{"compound": "Cs2LiAgF6", "space_group": "P-3m1", "method": "r²SCAN", "formation energy from the elements [eV atom⁻¹]": -2.36}
{"compound": "NaBaAs (sodium barium arsenide)", "space_group": "Pnma, orthorhombic", "method": "r²SCAN", "electronic part of the relative permittivity at the r²SCAN level": 7.84}
{"compound": "IrSbTe", "space_group": "Pca2₁, orthorhombic", "method": "HSE", "theoretical bandgap energy [eV]": 1.07}
{"compound": "GeTe₂Zr₄", "space_group": "I4/mcm, tetragonal", "method": "GGA-PBE", "theoretical bandgap energy [eV]": 0.00}
{"compound": "RbAuCl₃ (rubidium gold chloride)", "space_group": "I4/mmm, tetragonal", "system": "gap: HSE06, wavelength: 589, thickness: 500", "method": "r2SCAN+rVV10 with independent particles and HSE06's gap, at long wavelengths", "independent-particle refractive index in the long-wavelength limit": 3.37, "IPA birefringence Δn(0) in the static limit": 1.894}
{"compound": "OsSbTe", "space_group": "P21/c", "method": "HSE06 with spin-orbit coupling", "theoretical bandgap energy [eV]": 1.36}
{"compound": "NaCuCd intermetallic", "space_group": "Imma, orthorhombic", "method": "r²SCAN", "mean atomic volume [Å3/atom]": 19.4}
{"compound": "Cs4V2O7", "space_group": "C2/m", "method": "r²SCAN", "ρ [g/cc]": 4.37, "ΔE vs. competing phases [meV per atom]": -14, "E_coh [eV atom⁻¹]": 4.93}
{"compound": "CuMg₂GaS₄ (copper magnesium gallium sulfide)", "space_group": "I4̄, tetragonal", "method": "r2SCAN+rVV10", "theoretical V(dE_g/dV) [eV]": -5.78, "dE_g/dP [meV per GPa]": 79.0, "theoretical dE_g^dir/d ln V [eV]": -5.78}
{"compound": "cubic Laves phase Co₂Ta", "system": "no spin", "method": "GGA-PBE", "formation energy from the elements [eV atom⁻¹]": -0.22}
{"compound": "NbPdP", "space_group": "Pnma", "method": "r²SCAN", "formation energy from the elements [eV atom⁻¹]": -0.73}
{"compound": "rocksalt NZr", "experiment": "formation enthalpy -87 kcal/mol, or -1.89 eV/atom (298 K)", "method": "r²SCAN", "formation energy from the elements [eV atom⁻¹]": -1.94}
{"compound": "PdF₂ (palladium fluoride)", "space_group": "Im3̄m, cubic", "experiment": "PdF2 (P42/mnm): volume 13.87 Å³/atom (diffraction)", "method": "r²SCAN", "mean atomic volume [Å3/atom]": 16.8}
{"compound": "La₃Ag₃Bi₄ intermetallic", "space_group": "I4̄3d, cubic", "method": "GGA-PBE", "net magnetic moment μ [μB per atom]": 0.00}
{"compound": "CsYI3", "space_group": "P63/mmc", "method": "HSE", "theoretical minimum direct energy gap [eV]": 0.39}
{"compound": "Li₃SmBi₂ intermetallic", "space_group": "P3̄m1, trigonal", "experiment": "volume 22.88 Å³/atom (200 K, diffraction)", "method": "GGA-PBE", "mean atomic volume [Å3/atom]": 23.4}
{"compound": "MgGa₂Se₄ (magnesium gallium selenide)", "space_group": "I4̄, tetragonal", "method": "HSEsol", "net magnetic moment μ [μB per atom]": 0.00}
{"compound": "Li₂VBeH₆ (lithium vanadium beryllium hydride)", "space_group": "P1̄, triclinic", "method": "r²SCAN", "formation energy from the elements [eV atom⁻¹]": -0.30}
{"compound": "MgHg", "space_group": "P63/mmc", "experiment": "MgHg (Pm-3m): formation enthalpy -56.3 kJ/mol (298 K, Knudsen effusion mass spectrometry)", "method": "r²SCAN", "formation energy from the elements [eV atom⁻¹]": -0.17}
{"compound": "H₄NNa", "space_group": "Cc, monoclinic", "method": "r²SCAN", "mean atomic volume [Å3/atom]": 9.5}
{"compound": "NaBiTi₂O₆ (sodium bismuth titanium oxide)", "space_group": "P4mm, tetragonal", "experiment": "Bi0.5Na0.5TiO3 (rhombohedral perovskite, R3c): band gap 3.3 eV", "method": "HSE", "theoretical minimum direct energy gap [eV]": 4.16}
{"compound": "CsZnSb", "space_group": "P63/mmc", "method": "r2SCAN+rVV10", "net magnetic moment μ [μB per atom]": 0.00}
{"compound": "K₄Mn₃O₈ (potassium manganese oxide)", "space_group": "Pn3̄m, cubic", "method": "r2SCAN+U", "mean atomic volume [Å3/atom]": 15.3}
{"compound": "Mg2PoTe", "space_group": "I-42d", "method": "an optimally tuned hybrid (PBE-based)", "tuned fraction of short-range exact exchange [%]": 45.1, "Wannier spread Ω of the orbital used for tuning [Å²]": 3.13}